Computed values

| formula | space group | system | theory | remark | result | measured |
|---|---|---|---|---|---|---|
| TiMo | Pmmn | (010) surface, 8.9 Å film | PET-OMat-S (machine-learned potential) | - | surface energy 2.12 J/m2 | - |
| α-cobalt metal(0001) slab | #194 | 9.9 Å slab | DFT (r2SCAN) | - | net moment 1.82 μB/atom | - |
| silicon(IV) sulfide (SiS2) | - | Ga on the Si site in a sheet, with 6.25% gallium | r2SCAN+rVV10 | doubtful | net spin moment of the cell 1 μB | - |
| AgF6Na2Sc | #146 | - | r2SCANh | - | calculated widest gap near the Fermi level 4.747 eV; calculated gap between filled and empty levels 4.747 eV | - |
| AsP6Sb | #146 | - | hybrid DFT (HSE06) | - | calculated band gap 1.37 eV | - |
| CaCu2Ga3 | #191 | Au on the Cu site, on 1 of 12 sublattice sites | DFT (r2SCAN) | - | substitution energy -0.25 eV | - |
| iron trigallide (FeGa3) | #136 | Hf on the Fe site, on 1 of 8 sublattice sites | TM | - | calculated gap between filled and empty levels 0.109 eV | - |
| AgBaMg2Zn | #107 | - | DFT (r2SCAN) | - | volume 26.3 Å³/atom | - |
| lacunar spinel V4GeSe8 | F-43m | (001) surface, 5.0 Å film | PBEsol+DMFT | - | largest lasting moment of a d shell in the paramagnet 0.892 μB; largest instantaneous moment of a d shell 1.972 μB; mass enhancement of the quasiparticles 2.335 | - |
| Ag2Au6In(010) slab | #12 | 8.3 Å slab | r2SCAN+SOC | doubtful: it includes the strain energy of another functional's geometry | surface energy 1.00 J/m2 | - |
| Fe6NiPdPt2 | #99 | - | SOGGA | - | density of states within about 0.4 eV of the Fermi level 0.927 states/eV per atom; spin polarisation near the Fermi level -37.48 %; largest spin moment on one atom 2.875 μB | - |
| rhombohedral Ba2BiO6Ta | - | Ir on the Bi site, on 1 of 4 sublattice sites | HISS | - | calculated widest gap near the Fermi level 3.483 eV; calculated gap between filled and empty levels 3.483 eV | Ba2BiO6Ta (R-3): band gap = 3.2 eV (film, 40 nm, optical absorption) |
| B11 TiAg | P4/nmm | (101) surface, 10.8 Å film | rMS-RPBEl | - | calculated band gap 0.00 eV | - |
| Ni2AsPO8 | Imm2 | - | WC | doubtful: it includes the strain energy of another functional's geometry | energy of formation -1.24 eV/atom | - |
| InMn2O6Sc | #146 | - | WC | - | largest spin moment on one atom 4.118 μB | - |
| YPd4Ga8 | C2/m | neutral Pd vacancy, 26-atom cell | DFT (PBEsol) | - | density of states within about 0.4 eV of the Fermi level 0.336 states/eV per atom | - |
| Hf2Se3 | C2/c | - | DFT (LDA) | doubtful: it includes the strain energy of another functional's geometry | energy of formation -1.27 eV/atom | - |
| CoSnTi | #62 | Pb on the Sn site, on 1 of 8 sublattice sites | hybrid DFT (HSE06) | - | density of states within about 0.4 eV of the Fermi level 0.360 states/eV per atom | - |
| Hf6PdGa2 | P-62m | neutral Ga vacancy, 27-atom cell | AM05 | - | density of states within about 0.4 eV of the Fermi level 0.958 states/eV per atom | - |
| M-type gadolinium orthotantalate | - | - | hybrid DFT (HSE06) | doubtful: the k-points may have missed a band edge, or a crossing of bands | calculated band gap 5.69 eV | - |
| ordered HgS0.4Te0.6(100) slab | #119 | 4.4 Å slab | hybrid DFT (HSE06) | doubtful: it includes the strain energy of another functional's geometry | surface energy 0.09 J/m2 | - |
| TiSi5C6 | R3 | - | DFT (r2SCAN) | - | lattice constant a 5.440 Å; lattice constant c 15.14 Å | - |
| Co2Rh7(10-10) slab | #162 | 7.9 Å slab | hybrid DFT (HSE06) | not the ground state | work function 4.26 eV | - |
| layered antiperovskite Br3Li7O2 | - | neutral O-site vacancy, 24-atom cell, μi = μi(pure element) | DFT (LDA) | doubtful: it includes the strain energy of another functional's geometry | defect formation energy 7.03 eV | - |
| Sr2Au4AgSn3 | P-4m2 | neutral Sr vacancy, 30-atom cell | DFT (r2SCAN) | - | mean outward shift of the defect site's first shell of neighbours -0.005 Å; largest shift of a host atom 0.285 Å | - |
| InGa2Al2P5 | I-4m2 | - | DFT (PBEsol) | - | bulk modulus 82 GPa | - |
| ordered In0.75Al0.25As | #121 | neutral antisite As on the Al sublattice, supercell of 40 atoms | rev-vdW-DF2 | - | calculated widest gap near the Fermi level 0.296 eV; calculated gap between filled and empty levels 0.296 eV | - |
| C40 CrSi2 | P6222 | Ag substituting for Si, 1 in 18 | OFR2 | doubtful: it includes the strain energy of another functional's geometry | substitution energy 2.69 eV | - |
| AgAl6Cu2Ni(010) slab | #8 | 8.2 Å slab | DFT (LDA) | - | density of states within about 0.2 eV of the Fermi level 0.279 states/eV per atom | - |
| C2GaGeV4 | #187 | - | DFT (PBEsol) | - | density of states within about 0.2 eV of the Fermi level 0.540 states/eV per atom; shear modulus (Hill average) 126.5 GPa; Young's modulus (Hill average) 312.4 GPa; elastic constant C11 339.0 GPa; elastic constant C12 99.45 GPa; elastic constant C13 141.7 GPa | - |
| Rb2LiRhH6 | P-3m1 | (11-20) surface, 8.9 Å film | hybrid DFT (HSE06) | - | calculated smallest direct gap 3.568 eV | - |
| As4In5N | #82 | neutral H in an interstitial position, supercell of 30 atoms | hybrid DFT (HSE06) | - | calculated gap between filled and empty levels 0.000 eV | - |